DFT results

When an ultrathin sheet of TaWMoS₆ [Cm, monoclinic] (2 layers) is calculated with r²SCAN+rVV10, the workfunction is 5.96 eV. We ran DFT-PBE on CdHgBeTe₃ [P3m1, trigonal] and found that its mean atomic volume is 31.9 Å3/atom. When a (100) thin film of AgAl₃ (about 10 Å thick ({111} on the underlying cubic axes)) is calculated with WC, the computed electronic band gap is 0.00 eV. When Au substituting for Zn in NaZnSb [P4/nmm] (1 in 8) is calculated with r²SCAN+D4 (remark: doubtful: it includes the strain energy of another functional's geometry), the energy of substitution is 0.16 eV. We ran DFT-r2SCAN on N_O (next to 2 Ge and 1 Ti) in TiGeO₄ [Cmmm, orthorhombic] (12.5% N) and found that its total magnetic moment per cell is 1 Bohr magnetons. When the (001) surface of HfTa₂Si₆ [C222, orthorhombic] (13.3 Å film) is calculated with DFT-PBE, the near-Fermi-level density of states (DOS, window half-width ≈ 0.2 eV) is 0.447 states/eV per atom. When C_N in Li₂MnN₂ [P3̄m1, trigonal] (12.5% C) is calculated with DFT (LDA), the total magnetic moment per cell is 11 Bohr magnetons and the highest spin moment of any atom is 2.975 Bohr magnetons. We ran rev-vdW-DF2 on a neutral Ta vacancy in TaNb4N5 [P-6m2] (40-atom cell, from the pure elements) (remark: doubtful: it includes the strain energy of another functional's geometry) and found that its defect formation enthalpy ΔHf is 3.90 eV. We ran DFT-PBE on P_Se in ordered CdS₀.₅Se₀.₅ [R3m, rhombohedral] (1 in 7) and found that its a-axis lattice constant is 4.258 Å, its c-axis lattice parameter is 21.12 Å, its avg. dopant–NN distance (4 neighbors) is 2.522 Å and its atomic volume change ΔΩ/Ω0 is -0.945 %. We ran DFT-PBEsol on Ga2Al3As4Sb [R3m] and found that its mean atomic volume is 24.0 Å3/atom. We ran PBEsol+SOC on hcp Cd [P63/mmc] and found that its near-Fermi-level density of states (DOS, window half-width ≈ 0.2 eV) is 0.215 states/eV per atom and its ⟨vF⟩ is 14.29 10⁵ m/s. When As_Ge (site 2 of 3) in ordered WGe₀.₇₅Si₁.₂₅ [Amm2, orthorhombic] (1 in 6) is calculated with PET-OMat-S (machine-learned potential), the energy of substitution is 0.39 eV. When N_C in HfC [I4/mmm, tetragonal] (under +1% of biaxial strain in the (001) plane, 6.25% N) is calculated with DFT-PBEsol, the a-axis lattice constant is 3.289 Å, the c-axis lattice parameter is 4.579 Å, the avg. dopant–NN distance (6 neighbors) is 2.318 Å and the atomic volume change ΔΩ/Ω0 is -0.169 %. We ran DFT-PBE on the (010) surface of NbW2 [Cmmm] (9.1 Å film) and found that its workfunction is 4.60 eV. When Al_Si (site 6 of 7) in ordered Ge₀.₃Si₀.₇ [Cm, monoclinic] (1 in 21) is calculated with DFT (LDA) (remark: doubtful: the k-points may have missed a band edge, or a crossing of bands), the computed max. energy gap near EF is 0.470 eV and the computed E_gap (HOMO-LUMO) is 0.000 eV. As measured, Ge0.3Si0.7 (alloy, amorphous) has an optical gap of 1.5 eV (film, hydrogenated amorphous alloy). We ran PBEsol+D3(BJ) on the (100) surface of CdZnO2 [Pmn21] (10.2 Å film) and found that its γ_surf is 1.38 J/m2. We ran DFT-PBE on Fe3Co [Cmmm] and found that its magnetization M is 2.30 μB per atom. In the lab, Fe0.75Co0.25 (alloy, Im-3m) shows a saturation moment per atom of 2.45 μB (magnetization). We ran DFT-PBEsol on the (110) surface of LiSi₂N₃ [Cmc2₁, orthorhombic] (9.2 Å film) and found that its VBM depth below vacuum is 5.54 eV. We ran r²SCAN+D3(BJ) on a sheet of ScSbSeTe2 [R3m] (1 layer) and found that its computed Eg^dir is 1.344 eV. We ran AM05 on Ag_Cd in CdGa₂GeN₄ [I4̄, tetragonal] (under +1.5% of biaxial strain in the (001) plane, 1 in 4) (remark: doubtful: it includes the strain energy of another functional's geometry) and found that its energy of substitution is 2.26 eV. When Sb₂BiBrI₂ [P2₁, monoclinic] is calculated with DFT-PBE (remark: doubtful: the gap is so narrow that the bands may be crossed or inverted), the computed Eg^dir is 0.380 eV. We ran DFT-PBE on Tiᵢ⁰ in TiP₂S₆ [Fdd2, orthorhombic] (36-atom cell, from the pure elements) (remark: doubtful: it includes the strain energy of another functional's geometry) and found that its defect formation enthalpy ΔHf is -0.64 eV. We ran DFT-PBEsol on the (112̄0) surface of GeSi₃C₃Sn [R3m, rhombohedral] (8.4 Å film) and found that its VBM depth below vacuum is 4.52 eV. When the (110) surface of zinc blende HgSe [F4̄3m, cubic] (8.7 Å film) is calculated with DFT (LDA) (remark: doubtful: it includes the strain energy of another functional's geometry), the γ_surf is 0.30 J/m2.